Calculated properties

Q: What does TASK give for MnAlSn (space group I4mm)?
A: The computed minimum vertical band gap is 0.856 eV.

Task: estimate the vdW-DF3-opt2 result for RbBaHgSb (space group F-43m).
Answer: lowest optical-branch frequency at the BZ center (negative for an imaginary mode) 45.51 cm-1

Task: estimate the BEEF-vdW result for ZrMoSi₆ (space group P4/mmm).
Answer: total magnetic moment per atom 0.05 μB per atom

Task: estimate the HSEsol result for PtPdSi (space group F-43m) (remark: without LO-TO splitting).
Answer: ω_max(Γ) 333 cm-1

Task: estimate the PBEsol result for Zn₈SeTe₇ (space group P3m1).
Answer: computed minimum vertical band gap 0.721 eV

Q: What does HSE06+BSE give for SrCa2O3 (space group P-3m1) (at 6 GPa)?
A: The index of refraction at 589 nm (excitons included) is 2.030.

Q: What does BLYP give for VPd₂Cu (space group I4/mmm) (remark: doubtful: it includes the strain energy of another functional's geometry)?
A: The ΔH_f is -0.11 eV per atom.

Task: estimate the PET-OMAD-S (machine-learned potential) result for Hf2ZrC2N (space group I4mm).
Answer: V/N 12.1 Å^3/atom

Task: estimate the GW (G0W0 from HSE06) result for Ba2SrPbSe4 (space group P2/m) (+2.25% biaxial strain in the (001) plane, other dimensions held).
Answer: computed minimum vertical band gap 3.282 eV

Task: estimate the PBEsol result for TaNbFe (space group Imma).
Answer: N(E) within ~0.2 eV of E_F 1.117 states/eV per atom, G_VRH 68.00 GPa, Hill-averaged Young's modulus 185.2 GPa, Poisson's ratio (Voigt–Reuss–Hill average) 0.362, isotropic aggregate V_P 5.122 km/s and transverse wave speed c_T in a polycrystalline solid 2.382 km/s

Task: estimate the r2SCAN result for W₃Te₄ (space group P6₃/m) ([11̄00] axis strained uniaxially by -3%).
Answer: N(E) within ~0.4 eV of E_F 0.556 states/eV per atom, strain energy E_s 5.764 meV per atom and σ (uniaxial, tension positive) -2.598 GPa

Task: estimate the LDA result for CrMn₂Ni (space group Fm3̄m) (+3.6% biaxial (001) strain at constant perpendicular cell length) (remark: doubtful).
Answer: total magnetic moment per atom 0.99 μB per atom

Q: What does HSE06 give for MgDyAlPb₂ (space group P3m1)?
A: The total magnetic moment per atom is 0.89 μB per atom.

Q: What does r2SCAN give for TaNb₃Au (space group Cm)?
A: The density ρ is 12.18 g/cm³, the average distance from each atom to its closest neighbor is 2.830 angstrom, the cell length a is 10.15 angstrom, the b is 3.473 angstrom, the cell length c is 7.156 angstrom and the angle β between the conventional lattice vectors a and c is 134.8 °.

Task: estimate the HSE06 result for Al₃Co₄Si₄ (space group I4̄3m) (remark: doubtful: it includes the strain energy of another functional's geometry).
Answer: ΔH_f 0.04 eV per atom

Q: What does mBJ give for Mg₆ZnO₇ (space group I4/mmm) ((110) biaxial strain, ε = +2.4%)?
A: The computed band gap is 4.40 eV.

Q: What does r2SCAN give for Li2ZnIn2Se4S (space group Cm) (remark: without LO-TO splitting)?
A: The ω_max(Γ) is 378 cm-1.

Task: estimate the r2SCAN result for ScGa5N6 (space group Cm).
Answer: avg. distance from Ga to its 4 NNs 1.958 angstrom and avg. distance from Sc to its 4 NNs 2.069 angstrom

Task: estimate the PET-OMat-S (machine-learned potential) result for KAuS₂ (space group P4/mbm).
Answer: bulk modulus B_0 26 GPa

Task: estimate the optPBE-vdW result for Ag₂InGaSSe₃ (space group P1).
Answer: mixing energy relative to Ag₂In₂SSe₃ and Ag₂Ga₂SSe₃ in the C2 structure 0.560 meV per atom

Task: estimate the r2SCAN+rVV10 result for Ga₂Al₂BiSb₃ (space group C2).
Answer: ΔH_f -0.16 eV per atom

Task: estimate the PET-OMat-S (machine-learned potential) result for TiTaSi₂ (space group P2/m).
Answer: G_VRH 22.16 GPa, Hill-averaged Young's modulus 63.16 GPa, Poisson's ratio (Voigt–Reuss–Hill average) 0.425, isotropic aggregate V_P 4.732 km/s, transverse wave speed c_T in a polycrystalline solid 1.711 km/s and θ_D from the mean sound velocity 231.4 K

Task: estimate the r2SCAN result for Be₂CdHgSe₄ (space group I4̄).
Answer: ε_s 11.9

Task: estimate the MACE-MPA-0+D3(BJ) (machine-learned potential) result for TiSnPtSe₆ (space group Cm).
Answer: V/N 22.8 Å^3/atom

Q: What does r2SCAN give for FeCo₂Pb (space group Fm3̄m)?
A: The lowest optical-branch frequency at the BZ center (negative for an imaginary mode) is 154.1 cm-1.

Task: estimate the AM05 result for V2MnIr2Ru (space group I4mm).
Answer: N(E) within ~0.4 eV of E_F 1.222 states/eV per atom, near-E_F spin polarization -14.32 % and largest local magnetic moment (spin contribution) 3.405 μ_B

Q: What does PET-OMat-S (machine-learned potential) give for Co₄Ti₃Ni (space group Im3̄m) (remark: without LO-TO splitting)?
A: The ω_max(Γ) is 304 cm-1.

Q: What does PBEsol give for SrLa₂Ag (space group P4mm)?
A: The resistivity–mean free path product in the basal plane is 16.72 10⁻¹⁶ Ω m², the ρ_0λ along c is 21.92 10⁻¹⁶ Ω m², the Poisson's ratio (Voigt–Reuss–Hill average) is 0.264, the isotropic aggregate V_P is 2.834 km/s, the transverse wave speed c_T in a polycrystalline solid is 1.604 km/s and the θ_D from the mean sound velocity is 166.0 K.

Task: estimate the PBEsol+D3(BJ) result for RbMgInBr6 (space group P312).
Answer: ΔH_f -1.54 eV per atom

Task: estimate the PBEsol result for B2 YRh (space group Pm3̄m).
Answer: V/N 19.3 Å^3/atom
As measured, YRh (Pm-3m) has a volume of 19.77 Å³/atom (diffraction).

Task: estimate the PET-OMat-S (machine-learned potential) result for TaMoPtNi (space group Pmmm).
Answer: ΔH_f -0.32 eV per atom

Q: What does PBEsol give for WNi₂ (space group Immm)?
A: The transverse wave speed c_T in a polycrystalline solid is 2.863 km/s and the θ_D from the mean sound velocity is 416.8 K.